{"compound": "Cr", "space_group": "Im-3m", "method": "r2SCAN0", "average volume per atom [Å3/atom]": 14.6, "expt.": "volume = 11.99 Å³/atom (diffraction)"}
{"compound": "rhombohedral Bi", "space_group": "R-3m", "method": "rev-vdW-DF2", "average volume per atom [Å3/atom]": 35.8, "expt.": "volume = 35.39 Å³/atom (diffraction)"}
{"compound": "delta-yttrium sulfide", "method": "DFT (r2SCAN)", "formation energy from the elements [eV/atom]": -2.40, "expt.": "formation enthalpy = -1180 kJ/mol, or -2.446 eV/atom (298 K)"}
{"compound": "Cr5Ge3", "space_group": "I4/mcm", "method": "r2SCAN+rVV10", "remark": "in its own antiferromagnetic order", "magnetization M [μB per atom]": 0.00}